DFT results

Within HSE06 hybrid DFT, the (100) surface plane of ScCoH<sub>3</sub> (#63) (film thickness 5.2 Å) (remark: doubtful: it includes the strain energy of another functional's geometry) is found to have a surface energy of 1.20 J m⁻².
ZrNbNO<sub>3</sub> (#4) was studied in HSE06 hybrid DFT, where its a equals 5.061 Å, its cell length b equals 5.090 Å, its c equals 5.284 Å, its density equals 6.081 g/cc, its mean NN distance equals 2.006 Å and its angle β between the conventional lattice vectors a and c equals 99.06 degrees.
uranium trialuminide (UAl<sub>3</sub>) (#221) was studied in DFT (PBEsol) (remark: not the ground state), where its V/N equals 18.8 Å^3/atom. When it is measured, the volume is 19.23 Å³/atom (diffraction).
LaRhGe (#12) was studied in PET-MAD-S 1.6 (machine-learned potential), where its V/N equals 22.2 Å^3/atom.
Within DFT (PBEsol), Ga<sub>2</sub>Al<sub>3</sub>PSb<sub>4</sub> (#5) (remark: doubtful: it relaxed to a cell whose proportions differ from the given one's by over 8%) is found to have an electron effective mass of 0.16 m_0.
Hg2AlGa3Se4 (Cm) was studied in DFT (PBEsol), where its density equals 5.974 g/cc, its mean NN distance equals 2.614 Å, its a equals 22.01 Å, its cell length b equals 3.734 Å, its c equals 6.473 Å and its angle β between the conventional lattice vectors a and c equals 95.03 degrees.
NaLi<sub>2</sub>MoO<sub>3</sub>F<sub>3</sub> (#146) was studied in DFT-LDA, where its heat of formation equals -2.83 eV per atom.
Within DFT-LDA, the (110) surface plane of ZrRhAs (#216) (film thickness 4.3 Å) is found to have an electron affinity χ of 3.91 eV.
Within r2SCAN meta-GGA, a Ga-for-In substitution (GaIn) (11-fold site) in Y<sub>2</sub>In<sub>3</sub> (#43) (1/18 substitution) is found to have a substitutional energy of -0.03 eV.
Within DFT (PBEsol), the (001) surface plane of HfFeGe (#139) (film thickness 6.6 Å) is found to have a work function φ of 3.18 eV.
A Sb-for-Te substitution (SbTe) in CuAlSTe (#9) (1/8 substitution) was studied in r2SCAN meta-GGA, where its a equals 8.017 Å, its cell length b equals 8.014 Å, its c equals 6.804 Å, its mean distance between the dopant and its 4 nearest neighbours equals 2.585 Å and its atomic volume change ΔΩ/Ω<sub>0</sub> equals 0.169 %.
Within r2SCAN+SOC, the (11-20) surface plane of PtCu<sub>2</sub>Al<sub>2</sub> (#156) (film thickness 8.1 Å) is found to have a DOS within ~0.2 eV of E<sub>F</sub> of 0.404 states/eV per atom.
Within DFT (PBEsol), a neutral P vacancy defect (VP) (site 3 of 3) in In<sub>4</sub>NP<sub>3</sub> (#156) (32-atom simulation cell) is found to have a calculated HOMO-LUMO gap of 0.000 eV.
A neutral native In interstitial (In<sub>i</sub>) in In<sub>3</sub>PSb<sub>2</sub> (#164) (vs. pure elements, 24 atoms/cell) was studied in r2SCAN+SOC (remark: doubtful: it includes the strain energy of another functional's geometry), where its formation energy E<sub>f</sub> equals 1.24 eV.
Within HSE06 hybrid DFT, Al<sub>3</sub>P<sub>2</sub>Sb (#44) is found to have an a of 4.028 Å, a cell length b of 12.08 Å, a c of 5.695 Å, a density of 3.171 g/cc, a mean NN distance of 2.416 Å and a shortest interatomic distance d<sub>min</sub> of 2.376 Å.
The (11-20) surface plane of Co<sub>3</sub>Zn (#187) (film thickness 7.5 Å) was studied in DFT-LDA, where its magnetic moment equals 1.17 μB/atom.
A neutral Nb vacancy defect (VNb) (site 4 of 4) in TaNb<sub>7</sub>N<sub>5</sub> (#38) (vs. pure elements, 26 atoms/cell) was studied in r2SCAN meta-GGA, where its formation energy E<sub>f</sub> equals 2.26 eV.
Co3Ga2 (P4/mmm) was studied in PBEsol+DMFT, where its maximum dynamically screened moment of a d shell in the paramagnetic state equals 1.522 Bohr magnetons, its largest instantaneous d-shell magnetic moment equals 1.838 Bohr magnetons and its ratio of the quasiparticle effective mass to the band mass equals 2.818.
Heusler FeCo<sub>2</sub>Ge was studied in DFT (PBEsol), where its DOS within ~0.4 eV of E<sub>F</sub> equals 1.117 states/eV per atom and its maximum local spin moment equals 2.758 Bohr magnetons.
damiaoite (PtIn<sub>2</sub>) was studied in r2SCAN meta-GGA, where its DOS within ~0.4 eV of E<sub>F</sub> equals 0.402 states/eV per atom.
CaMgCu (#14) was studied in optB88-vdW, where its DOS within ~0.4 eV of E<sub>F</sub> equals 0.568 states/eV per atom.
A neutral native Hf interstitial (Hf<sub>i</sub>) in Hf<sub>5</sub>Ga<sub>2</sub>Sb (#69) (32-atom simulation cell) was studied in N12, where its DOS within ~0.4 eV of E<sub>F</sub> equals 0.863 states/eV per atom.
The (11-20) surface plane of MoRhCo<sub>2</sub> (#156) (film thickness 5.3 Å) was studied in r2SCAN+rVV10, where its DOS within ~0.2 eV of E<sub>F</sub> equals 0.929 states/eV per atom, its DOS spin polarization near E<sub>F</sub> equals -28.92 % and its maximum local spin moment equals 2.160 Bohr magnetons.
The (10-10) surface plane of Ti<sub>2</sub>Co<sub>3</sub>Ge (#194) (film thickness 4.2 Å) was studied in DFT-LDA (remark: doubtful: it includes the strain energy of another functional's geometry), where its surface energy equals 2.95 J m⁻².
IrAl5 (I4/mcm) was studied in HSEsol, where its DOS within ~0.4 eV of E<sub>F</sub> equals 0.226 states/eV per atom.
A Be-for-Si substitution (Be<sub>Si</sub>) in A15 trivanadium silicide (#223) (1/8 substitution) was studied in rev-vdW-DF2, where its DOS within ~0.4 eV of E<sub>F</sub> equals 1.311 states/eV per atom.
Within HSE06 hybrid DFT, a 2D form of VMn<sub>3</sub>Te<sub>8</sub> (#166) (1 monolayer) is found to have a work function φ of 5.13 eV.
Within PET-OMAD-S (machine-learned potential), IrPdGe<sub>2</sub> (#31) is found to have a heat of formation of -0.45 eV per atom.
The (100) surface plane of ordered PbS<sub>0.75</sub>Se<sub>0.25</sub> (#59) (film thickness 8.4 Å) was studied in DFT (PBEsol), where its calculated energy band gap equals 1.13 eV.
Within DFT-LDA, tantalum disilicide (TaSi<sub>2</sub>) (#139) is found to have a calculated energy band gap of 0.00 eV. Experiment gives TaSi2 (P6222) a band gap of 0 eV (a metal, no gap).
The (101) surface of Ta5RhPt4 (P4/mmm) (11.1 Å film) was studied in r2SCAN meta-GGA, where its surface energy equals 2.90 J m⁻².
Within HSE06 hybrid DFT, PbIn2O4 (Fd-3m) is found to have a calculated energy band gap of 3.14 eV.